DFT results

Pt (Fm-3m) / GFN1-xTB (tight binding) / c11: 198.0 GPa / c12: 188.9 GPa / c44: -15.22 GPa; vs experimental value: C11 = 346.7 GPa (cubic, single crystal), C12 = 254 GPa (extrapolated to 0 K), C44 = 73.4 GPa (single crystal, 300 K, inelastic X-ray scattering)
ordered Ru2Ge0.5Si0.5 (P-6m2) / MACE-MPA-0 (machine-learned potential) / c11: 347.5 GPa / c12: 367.0 GPa / c13: 194.4 GPa / c33: 359.3 GPa / c44: 25.96 GPa
TaVCSi (R3m) / PET-OMAD-S (machine-learned potential) / c11: 270.5 GPa / c12: 137.3 GPa / c13: 157.6 GPa / c33: 340.4 GPa / c44: -16.62 GPa
Al2Mo (Fm-3m) / EAM (force field) / c11: 24.64 GPa / c12: 54.00 GPa / c44: -29.84 GPa
FeO2Zn (P4/mmm) / MACE-MPA-0 (machine-learned potential) / c11: 273.9 GPa / c12: 192.2 GPa / c13: 23.04 GPa / c33: 197.0 GPa / c44: -21.16 GPa
Ga2NSb (P-4m2) / PET-OMat-S (machine-learned potential) (remark: doubtful: the cell is unstable against strain in DFT) / c11: 60.02 GPa / c12: 98.61 GPa / c13: 55.68 GPa / c33: 94.74 GPa / c44: 30.08 GPa
CuK5S3 (P-62m) / PET-MAD-S 1.6+D3(BJ) (machine-learned potential) / c11: 35.32 GPa / c12: 27.89 GPa / c13: -0.60 GPa / c33: 30.26 GPa / c44: -1.62 GPa
AgCuNi2 (Fm-3m) / EAM (force field) / c11: 144.5 GPa / c12: 146.8 GPa / c44: 75.60 GPa
CuSnO3 (copper(II) stannate) (R32) / SevenNet-l3i5 (machine-learned potential) / c11: 206.7 GPa / c12: 163.4 GPa / c13: 112.9 GPa / c33: 212.2 GPa / c44: -5.97 GPa
AsBPSb (R3m) / MACE-MPA-0 (machine-learned potential) / c11: 104.4 GPa / c12: 42.59 GPa / c13: 22.73 GPa / c33: 81.48 GPa / c44: -2.26 GPa
HfO8SnZr2 (I-42m) / DFT-PBE (remark: doubtful: the cell is unstable against strain in DFT) / c11: 398.7 GPa / c12: 129.0 GPa / c13: 78.60 GPa / c33: 259.6 GPa / c44: 21.86 GPa
SrZn2Si2 (P-3m1) / PET-OMat-S (machine-learned potential) / c11: 73.41 GPa / c12: 33.42 GPa / c13: 40.37 GPa / c33: 82.11 GPa / c44: -112.7 GPa